Calculated properties

formula  space group  system  theory  remark  result  expt.
ThS2  P-3m1  -  r²SCAN+rVV10  -  volume per atom 30 Å3/atom  ThS2 (Pnma): volume 22.25 Å³/atom (diffraction)
NaSr4Cu2Si2Cl3  R-3m, No. 166  -  r²SCAN+rVV10  -  Wulff-shape surface energy Σγ_hkl A_hkl/ΣA_hkl 0.63 J/m2; largest {hkl} Wulff area fraction 36 %; particle flatness (Wulff model) 1.76; elongation of the Wulff shape 1; Wadell sphericity of the Wulff polyhedron 0.90; formation energy of a 5-nanometer particle -1.231 eV/atom  -
HfVP  Pnma, No. 62  (210) face  r2SCAN meta-GGA  -  surface energy γ 2.1 J/m2  -
WMoTe4  Cm, No. 8  -  vdW-DF-cx  -  D_calc 8.78 g/cc; ΔE vs. competing phases 16 meV/atom  -
YZrAsS  R3m, No. 160  -  DFT (PBEsol)  -  E_form -1.6 eV/atom  -
PdGaGeIrTe2  Pca21  -  rev-vdW-DF2  -  volume per atom 21 Å3/atom  -
Pr3AlN  Pm-3m, No. 221  -  r²SCAN+rVV10  -  K0 80 GPa  -
PtGa  P63/mmc, No. 194  (10-10) face, slab: large  RPBE  -  RPBE adsorption energy of H -0.08 eV; RPBE adsorption energy of S 0.35 eV; RPBE adsorption energy of H relative to that of S -0.43 eV  -
W2Ru4PdBeB2  P4/mbm, No. 127  no spin  r2SCAN meta-GGA  -  E_form -0.2 eV/atom  -
Ta4VC5  I4/m, No. 87  -  r2SCAN meta-GGA  -  net magnetization 0.0 μ_B/atom  -
Re5CoN2  Pmm2, No. 25  -  r2SCAN meta-GGA  -  largest atomic magnetic moment 0.99 μB; magnetization 0.00 T; abs(P(EF)) 0.00 %; FM stabilisation energy against the most favourable competing order -4.2 meV per magnetic atom  -
Ca10As2S7  P21/c, No. 14  (11-1) face  r2SCAN meta-GGA  may be polar  surface energy γ 0.7 J/m2  -
Ba27O26(O2)  I4/mmm, No. 139  -  HSE06 hybrid DFT  -  theoretical direct gap Eg^dir 3.42 eV  -
layered Li2MnO3  C2/m  -  r²SCAN+rVV10  -  volume per atom 8 Å3/atom  volume 8.24 Å³/atom (diffraction)
MgZr12Al3  P4/mmm, No. 123  -  r2SCAN meta-GGA  -  mean formation energy of a set of vacancies 2.20 eV  -
Ca6Zn2As2Se5  R-3m, No. 166  neutral Se vacancy (V_Se), Se-rich  r²SCAN+rVV10  -  formation enthalpy 5.2 eV  -